Simulation summary

With B3LYP, we obtain for alpha-GeSe (space group Pnma) (remark: it relaxed far from the starting structure) a calculated least direct gap of 2.35 eV. When GeSe (Pnma) is measured, the smallest direct gap is 1.15 eV (single crystal, room-temperature absorption).
Calculations on tetragonal γ-lithium aluminium oxide with rev-vdW-DF2 yield a lattice constant a of 5.192 Å and a lattice constant c of 6.278 Å. In the lab, it shows a = 5.169, c = 6.268 Å.
With HSE06, we obtain for CdCl2-type NiCl2 (space group R-3m) (on the r2SCAN+U+rVV10 structure) (remark: on the structure from r²SCAN+U+rVV10, of the electrons alone, at long wavelengths) a refractive index of 1.89 and a birefringence of 0.225.
With revPBE+D3, we obtain for rock-salt magnesium monosulfide (space group Fm-3m) (remark: of the electrons alone, at long wavelengths) a refractive index of 2.31 and a birefringence of 0.000. Experiment gives it a refractive index of 2.268 (at 589 nm, 298 K).
With r2SCANh, we obtain for monoclinic indium tribromide (space group C2/m) a volume of 33.1 Å³ per atom. In experiments on it, the volume is 30.33 Å³/atom (diffraction).
Calculations on hexagonal Bi2Ge3O9 (space group P6_3/m) with MS2 yield a bulk modulus of 48 GPa.
Calculations on orthorhombic YNiC2 (space group Amm2) with r2SCAN+D4 yield a formation energy of -0.44 eV per atom.
Calculations on Tm2CdS4 (space group Fd-3m) with PBE yield a volume of 25.0 Å³ per atom.
Calculations on trigonal Cs3Bi2I6Cl3 (space group P-3m1) with BLYP (remark: it relaxed far from the starting structure) yield a volume of 62.6 Å³ per atom.
With r2SCAN, harmonic, we obtain for ceria (ceric oxide) (remark: without LO-TO splitting) a highest zone-center phonon frequency of 435 cm⁻¹. When it is measured, the highest zone-centre phonon is 465 cm⁻¹ (fluorite).
With B3LYP, we obtain for CdCl2-type nickelous iodide (space group R-3m) (remark: it relaxed far from the starting structure) a calculated least direct gap of 2.63 eV. Experiment gives NiI2 (P-3m1) a band gap of 2.03 eV (film, 1 layer, 2 K, scanning tunnelling spectroscopy).
With MS2, we obtain for hcp Tb (space group P63/mmc) (remark: 4f moments left out) a net magnetic moment of 0.00 μB per atom. In the lab, it shows a saturation moment per atom of 9.33 μB.
Calculations on monoclinic Sm2Mn3Sb4S12 (space group C2/m) with revPBE yield a formation energy of -0.74 eV per atom.
Calculations on tetragonal BaCuTeF (space group P4/nmm) with r2SCAN-L yield a formation energy of -2.06 eV per atom.
Calculations on RbTi2(PO4)3 (space group R-3c) with vdW-DF2 yield an isotropic shear modulus of 55.7 GPa, an isotropic Young's modulus of 143 GPa, an isotropic Poisson's ratio of 0.286, an elastic constant C11 of 159 GPa, an elastic constant C12 of 64.5 GPa and an elastic constant C13 of 92.5 GPa.
Calculations on paraelectric antimony sulphoiodide (cell and ions relaxed in r2SCAN+rVV10) with TASK yield a calculated band gap of 2.40 eV. In the lab, it shows a band gap of 1.89 eV (paraelectric orthorhombic Pnma, single crystal, 300 K, optical absorption spectroscopy).
With revPBE, we obtain for monoclinic Na2In2GeS6 (space group Cc) a calculated band gap of 2.26 eV. In experiments on Na2In2GeS6 (Cc), the band gap is 3.17 eV (powder, 298 K, UV-vis diffuse reflectance).
With an optimally tuned hybrid with spin-orbit coupling, we obtain for 1T-PtS2 (space group P-3m1) (on the r2SCAN+rVV10 structure) a calculated band gap of 1.16 eV. Experiment gives it a band gap of 0.95 eV (layer-type structure).
With r2SCAN+D4, we obtain for Heusler LiPd2Ge (space group Fm-3m) a lattice constant a of 6.007 Å. As measured, LiPd2Ge (Fm-3m) has a = 6.008 Å (Heusler L21, 300 K, powder XRD).
Calculations on calcite-type cadmium(II) carbonate with PBE yield a lattice constant a of 4.996 Å and a lattice constant c of 16.634 Å. In experiments on CdCO3 (R-3c), a = 4.92, c = 16.298 Å (calcite type (otavite), 299 K, X-ray diffraction).
Calculations on wurtzite cadmium monosulfide (space group P6_3mc) with r2SCAN+rVV10 yield a calculated band gap of 1.61 eV. As measured, CdS (P63mc) has a band gap of 2.4 eV (bulk).
Calculations on bixbyite yttrium sesquioxide (r2SCAN-optimized structure) with PBEsol-1/2 yield a calculated least direct gap of 6.89 eV. When it is measured, the band gap is 5.6 eV (approximate).
Calculations on tetragonal CeCu2Si2 (space group I4/mmm) with optB86b-vdW yield a formation energy of -0.56 eV per atom.
Calculations on CuAs2O4 (space group P42/mbc) with LDA (remark: the highest polar mode's) yield a TO phonon at Γ of 734 cm⁻¹.
With PBE, we obtain for Magnéli phase tetratitanium heptaoxide a calculated band gap of 0.00 eV. In experiments on Ti4O7 (phase not stated), the optical gap is 0.25 eV (low-temperature phase, approximate, optical absorption onset).
With PBE, we obtain for cubic GdRh (space group Pm-3m) a formation energy of -0.76 eV per atom. Experimentally, GdRh (Pm-3m) has a formation enthalpy of -140 kJ/mol (give or take 0.022, by direct synthesis calorimetry).
Calculations on half-Heusler ErPdSb with AM05 yield an isotropic shear modulus of 51.1 GPa, an isotropic Young's modulus of 132 GPa, an isotropic Poisson's ratio of 0.287, an elastic constant C11 of 164 GPa, an elastic constant C12 of 72.2 GPa and an elastic constant C13 of 72.2 GPa. Measurements on ErPdSb (F-43m) find a Young's modulus of 123 GPa (half-Heusler, polycrystal, PEM).
With QSGW with the vertex, we obtain for ilmenite NaBiO3 (space group R-3) (on the r2SCAN structure) a calculated band gap of 3.60 eV. Experimentally, it has a band gap of 2.6 eV.
Calculations on B2 LuIr (space group Pm-3m) with r2SCAN+D3 yield a volume of 18.3 Å³ per atom. Experimentally, it has a volume of 18.46 Å³/atom (diffraction).
Calculations on Ru2VSi (space group Fm-3m) with r2SCAN0 yield a spin moment of V of 1.08 μB.
With mTASK, we obtain for orthorhombic magnesium thioindate (space group Imma) (r2SCAN-optimized structure) a calculated least direct gap of 2.58 eV.
With RPBE, we obtain for rhombohedral silver tantalate (space group R3c) a lattice constant a of 5.642 Å and a lattice constant c of 14.040 Å. In experiments on it, a = 5.528, c = 13.716 Å (diffraction).